Computed values

In experiments on MoO3 (Pnma), the volume is 12.69 Å³/atom (diffraction). orthorhombic MoO3 (space group No. 40) was studied in PBE+D3(BJ), where its average volume per atom equals 16 Å3/atom.